Simulation summary

r²SCAN run on Hf3InC (space group Pm-3m) finished: volume = 18.2 Å³/atom
r²SCAN run on YGaC (space group Cmcm) finished: volume = 16.0 Å³/atom
r²SCAN run on CsMgH3 (space group Pm-3m) finished: volume = 15.2 Å³/atom
r²SCAN run on Pd5GaSn2 (space group I4/mcm) finished: volume = 16.6 Å³/atom
r²SCAN run on RbBiO2 (space group C2/c) finished: volume = 21.5 Å³/atom
r²SCAN run on AcGaAlH (space group P3m1) finished: volume = 19.9 Å³/atom
r²SCAN run on Y2Co3Si5 (space group C2/c) finished: volume = 14.6 Å³/atom
r²SCAN run on TlAgS (space group Pnma) finished: volume = 24.3 Å³/atom
r²SCAN run on La2Ir2In (space group P4/mbm) finished: volume = 23.8 Å³/atom
r2SCAN+rVV10 run on AsS (space group Ccc2) finished: volume = 23.8 Å³/atom [measured: AsS (P21/c): volume 24.96 Å³/atom (293 K, diffraction)]
r²SCAN run on Heusler ScNi2Sn (space group Fm-3m) finished: volume = 15.0 Å³/atom [measured: volume 15.10 Å³/atom (diffraction)]
r2SCAN+rVV10 run on KAlP2O7 (space group P21/c) finished: volume = 12.2 Å³/atom [measured: volume 12.34 Å³/atom (diffraction)]
r2SCAN+rVV10 run on KNbNiAs2 (space group I-4m2) finished: volume = 21.9 Å³/atom
HSE06 run on BaAuHSe (space group R3m) finished: volume = 32.3 Å³/atom
r2SCAN+rVV10 run on SrO (space group P63/mmc) finished: volume = 16.9 Å³/atom [measured: SrO (Fm-3m): volume 17.19 Å³/atom (298 K, diffraction)]
r2SCAN+rVV10 run on Cs3TlBr4 (space group Pmm2) finished: volume = 36.6 Å³/atom
r2SCAN+rVV10 run on CsSb (space group I41/a) finished: volume = 45.1 Å³/atom [measured: CsSb (P212121): volume 46.16 Å³/atom (diffraction)]
r²SCAN run on LiCa2AlH2 (space group P-4m2) finished: volume = 19.7 Å³/atom
r²SCAN run on Li4Hg3Sn (space group Im-3m) finished: volume = 18.4 Å³/atom
HSE06 run on zinc-blende CdS finished: volume = 25.5 Å³/atom [measured: volume 24.81 Å³/atom (diffraction)]
r2SCAN+D4 run on Li6NBr2F (space group Fm-3m) finished: volume = 13.7 Å³/atom
r²SCAN run on Y2SiI (space group P63/mmc) finished: volume = 28.4 Å³/atom
r2SCAN+rVV10 run on RuPdP4 (space group P21) finished: volume = 15.4 Å³/atom
r²SCAN run on BaAg6O8Cl (space group Fm-3m) finished: volume = 15.9 Å³/atom
r2SCAN+rVV10 run on Co3InSnS2 (space group R-3m) finished: volume = 15.2 Å³/atom
r²SCAN run on KNa(NO2)2 (space group Fddd) finished: volume = 15.4 Å³/atom
r²SCAN run on NaLi2H3 (space group Immm) finished: volume = 10.1 Å³/atom
r²SCAN run on MgNi3Be2 (space group P6/mmm) finished: volume = 11.2 Å³/atom
LDA run on K2W4O13 (space group P6) finished: volume = 14.0 Å³/atom
r2SCAN+rVV10 run on AcI3 (space group P63/m) finished: volume = 41.8 Å³/atom
r2SCAN+rVV10 run on LiUO2(BO3) (space group P-1) finished: volume = 12.9 Å³/atom [measured: LiUO2(BO3) (P21/c): volume 12.58 Å³/atom (diffraction)]
r2SCAN+rVV10 run on BiB3O6 (space group C2) finished: volume = 10.4 Å³/atom [measured: volume 11.13 Å³/atom (diffraction)]